Formula  Space group  Case  Theory  Remark  Result  measured
polar orthorhombic (Pca21) Hf0.5Zr0.5O2 with La on 6.25% of the cation sites and Ta on 6.25% of the cation sites  -  stress-free, one quasi-random Hf14Zr14La2Ta2O64 cell  r2SCAN  not checked against measurements  a-axis lattice constant 5.291 Å; b-axis length 5.089 Å; lattice constant c 5.113 Å  -
polar orthorhombic (Pca21) HfO2 with Ce on 9.38% of the cation sites  -  stress-free, one quasi-random Hf29Ce3O64 cell  LDA  -  a-axis lattice constant 5.208 Å; b-axis length 5.019 Å; lattice constant c 5.045 Å  -
RuB2-type OsB<sub>2</sub>  -  cell edges ordered a < c < b  r2SCAN  -  cell parameter a 2.876 Å; b-axis length 4.683 Å; lattice parameter c 4.074 Å  a = 4.685, b = 2.873, c = 4.077 Å (orthorhombic, powder XRD, on the paper's own axes)
B2 RuAl  Pm-3m  -  RPBE  -  cell parameter a 3.021 Å  a = 2.992 Å (diffraction)
w-Ga<sub>0.75</sub>Sc<sub>0.25</sub>N:La with La at 2.08% of cation sites  -  σ = 0, single SQS configuration, Ga<sub>35</sub>Sc<sub>12</sub>LaN<sub>48</sub>  r2SCAN  not checked against measurements  a-axis lattice constant 3.289 Å; lattice constant c 5.228 Å  -
perovskite-type KNbO<sub>3</sub>  -  fully optimized at 0 GPa, space group R3m, pseudocubic axes chosen so that a ≤ b ≤ c  PBEsol  one mode may be slightly unstable  a-axis lattice constant 4.005 Å; cell length b 4.005 Å; lattice parameter c 4.005 Å; unit-cell volume per formula unit (V/Z) 64.23 Å^3  -
rutile TiO<sub>2</sub> with 2 Ti replaced by Al and 1 oxygen vacancy in a supercell of 8 formula units  -  (101) epilayer, +1% biaxial strain, most stable atomic arrangement identified, sp. gr. P1, crystallographic axes of ideal rutile  LDA  not checked against measurements  a-axis lattice constant 4.528 Å; cell length b 4.549 Å; lattice parameter c 2.920 Å; unit-cell volume per formula unit (V/Z) 30.07 Å^3; largest cell-angle deviation Δθ<sub>max</sub> from 90° 1.7 °  -
perovskite cell of 4 SrTiO<sub>3</sub> units with co-substitution of 1 Sr by La and 1 Ti by Al  -  (001) thin film with -3% in-plane biaxial strain, most stable arrangement tested, P2 phase, a ≤ b in pseudocubic notation  r2SCAN+rVV10  not checked against measurements; for one orientation of the dopants  a-axis lattice constant 3.749 Å; cell length b 3.749 Å; lattice parameter c 3.978 Å; unit-cell volume per formula unit (V/Z) 55.92 Å^3; ⟨B–X–B⟩ angle (B = octahedral cation, X = bridging anion) 170.0 °  -
polar orthorhombic Hf<sub>0.5</sub>Zr<sub>0.5</sub>O<sub>2</sub> (space group 29) with cation-site Ca at 6.25% and compensating O vacancies on 3.12% of the O sublattice  -  (001) film, -2% biaxial strain, one Hf<sub>15</sub>Zr<sub>15</sub>Ca<sub>2</sub>O<sub>62</sub> SQS  LDA  not checked against measurements  a-axis lattice constant 5.097 Å; b-axis length 4.902 Å; lattice constant c 5.129 Å  -
rutile TiO<sub>2</sub> with 1 Ti replaced by Mg and 1 oxygen vacancy in a supercell of 8 formula units  -  (001) film, biaxial strain ε = +2%, minimum-energy configuration among those sampled, Cm space group, ideal rutile coordinates with a ≤ b  LDA  not checked against measurements  a-axis lattice constant 4.657 Å; cell length b 4.657 Å; lattice parameter c 2.915 Å; unit-cell volume per formula unit (V/Z) 31.60 Å^3; largest cell-angle deviation Δθ<sub>max</sub> from 90° 1.5 °  -
cubic zinc-blende AlN with 8.33% of the cations substituted by Ca and 8.33% by Si  -  σ = 0, single SQS configuration, Al<sub>40</sub>Ca<sub>4</sub>Si<sub>4</sub>N<sub>48</sub>  r2SCAN  not checked against measurements  a-axis lattice constant 4.421 Å  -
rock-salt phase of MgO  -  (111) film clamped to the lattice of NbN, space group R-3m, pseudocubic axes a ≤ b ≤ c  r2SCAN+rVV10  not checked against measurements  a-axis lattice constant 4.309 Å; cell length b 4.309 Å; lattice parameter c 4.309 Å; unit-cell volume per formula unit (V/Z) 19.94 Å^3; largest cell-angle deviation Δθ<sub>max</sub> from 90° 2.6 °  -
ZnSe  -  -  PBEsol  -  cell parameter a 5.640 Å  a = 5.671 Å (300 K)
MoC  P-6m2  -  r2SCAN  -  cell parameter a 2.914 Å; lattice parameter c 2.819 Å  a = 2.901, c = 2.786 Å (hexagonal, diffraction database reference)
wurtzite AlN with Zn on 16.7% of the cation sites and Zr on 16.7% of the cation sites  -  stress-free, one quasi-random Al32Zn8Zr8N48 cell  LDA  not checked against measurements  a-axis lattice constant 3.200 Å; lattice constant c 5.011 Å  -
a random zinc-blende InP0.75As0.25 alloy  -  -  r2SCAN  -  lattice parameter (a) 5.957 Å; mean As-In bond length 2.628 Å; mean In-P bond length 2.564 Å  -
anatase TiO2 with 1 Mg for Ti and 2 Ta for Ti in 16 formula units  -  lowest arrangement found, stress-free, space group P-4m2, the ideal anatase cell's axes a ≤ b  LDA  not checked against measurements  a-axis lattice constant 3.760 Å; cell length b 3.760 Å; lattice parameter c 9.577 Å; unit-cell volume per formula unit (V/Z) 33.86 Å^3  -
polar orthorhombic HfO<sub>2</sub> (space group 29) with cation-site Mg at 3.12% and compensating O vacancies on 1.56% of the O sublattice  -  (001) film, +2% biaxial strain, one Hf<sub>31</sub>MgO<sub>63</sub> SQS  r2SCAN  not checked against measurements  a-axis lattice constant 5.344 Å; b-axis length 5.128 Å; lattice constant c 5.017 Å  -
GaN (wurtzite), Zn content 16.7% and Ge content 16.7% of cation sites  -  σ = 0, single SQS configuration, Ga<sub>32</sub>Zn<sub>8</sub>Ge<sub>8</sub>N<sub>48</sub>  HSE06  not checked against measurements  a-axis lattice constant 3.190 Å; lattice constant c 5.187 Å  -
polar orthorhombic (Pca21) HfO2 with Sc on 18.8% of the cation sites and compensating vacancies on 4.69% of the O sites  -  stress-free, one quasi-random Hf26Sc6O61 cell  LDA  not checked against measurements; the polar phase is strongly distorted; a more distorted form of the stress-free polar phase is lower  a-axis lattice constant 5.099 Å; b-axis length 4.993 Å; lattice constant c 5.013 Å  -
(Sc, Ta) co-doped SrTiO<sub>3</sub> perovskite (1 Sc and 1 Ta on Ti sites per 4 f.u.)  -  minimum-energy configuration among those sampled, fully optimized, P1 symmetry, a ≤ b ≤ c in pseudocubic notation  PBEsol  not checked against measurements  a-axis lattice constant 3.945 Å; cell length b 3.950 Å; lattice parameter c 3.970 Å; unit-cell volume per formula unit (V/Z) 61.85 Å^3; ⟨B–X–B⟩ angle (B = octahedral cation, X = bridging anion) 165.8 °; largest cell-angle deviation Δθ<sub>max</sub> from 90° 0.1 °  -
w-GaN:Lu with Lu at 8.33% of cation sites  -  (0001) film, -3% biaxial strain, one Ga<sub>44</sub>Lu<sub>4</sub>N<sub>48</sub> SQS  PBEsol  not checked against measurements  a-axis lattice constant 3.129 Å; lattice constant c 5.315 Å  -
CrB-type VB  -  -  RPBE  -  cell parameter a 3.0649 Å; b-axis length 8.0805 Å; lattice parameter c 2.9843 Å  a = 3.059, b = 8.046, c = 2.971 Å (polycrystal, X-ray diffraction, on the paper's own axes)
polar orthorhombic (Pca21) Hf0.5Zr0.5O2 with Co on 9.38% of the cation sites and compensating vacancies on 4.69% of the O sites  -  stress-free, one quasi-random Zr15Hf14Co3O61 cell  LDA  not checked against measurements  a-axis lattice constant 5.148 Å; b-axis length 4.993 Å; lattice constant c 5.011 Å  -
layered hexagonal (held flat) GaN with Y on 33.3% of the cation sites  -  clamped to the wurtzite phase's (0001) plane at +2% biaxial strain, one quasi-random Ga32Y16N48 cell  LDA  not checked against measurements  a-axis lattice constant 3.434 Å; lattice constant c 4.878 Å  -
polar orthorhombic (Pca21) HfO2 with Gd on 6.25% of the cation sites and compensating vacancies on 1.56% of the O sites  -  (111) film at -2% biaxial strain, one quasi-random Hf30Gd2O63 cell  r2SCAN  not checked against measurements  a-axis lattice constant 5.216 Å; b-axis length 5.016 Å; lattice constant c 5.071 Å  -
nickeline (NiAs)  P6<sub>3</sub>/mmc  -  r2SCAN  the lattice has imaginary phonons at 295 K in one or more functionals  cell parameter a 3.6034 Å; lattice parameter c 5.0113 Å  a = 3.618, c = 5.034 Å (niccolite, 298 K, X-ray diffraction)
TiO<sub>2</sub> with a rutile-type crystal structure  -  (111) film strained 25% of the way to the lattice of RhO2, space group Cmmm, the ideal rutile cell's axes a ≤ b  LDA  not checked against measurements  a-axis lattice constant 4.535 Å; cell length b 4.535 Å; lattice parameter c 2.927 Å; unit-cell volume per formula unit (V/Z) 30.10 Å^3; largest cell-angle deviation Δθ<sub>max</sub> from 90° 0.4 °  -
Ti-doped layered hexagonal Al<sub>0.67</sub>Sc<sub>0.33</sub>N with charge-compensating cation vacancies (Ti on 18.8%, vacancies on 6.25% of cation sites), layers held flat  -  σ = 0, single SQS configuration, Al<sub>20</sub>Sc<sub>16</sub>Ti<sub>9</sub>N<sub>48</sub>  r2SCAN  not checked against measurements  a-axis lattice constant 3.476 Å; lattice constant c 4.320 Å  -
B1-phase GaN with Sb occupying 4.17% of cation sites  -  σ = 0, single SQS configuration, Ga<sub>46</sub>Sb<sub>2</sub>N<sub>48</sub>  r2SCAN+rVV10  not checked against measurements; an electronic state is unsure  a-axis lattice constant 4.250 Å  -
LaPdSb<sub>2</sub>  P4/nmm  -  r2SCAN  without dispersion, so weakly bound layers or chains may lie too far apart  cell parameter a 4.521 Å; lattice parameter c 10.192 Å  -
w-AlN:Gd with Gd at 16.7% of cation sites  -  (0001) film, -1% biaxial strain, one Al<sub>40</sub>Gd<sub>8</sub>N<sub>48</sub> SQS  r2SCAN  not checked against measurements  a-axis lattice constant 3.200 Å; lattice constant c 5.152 Å  -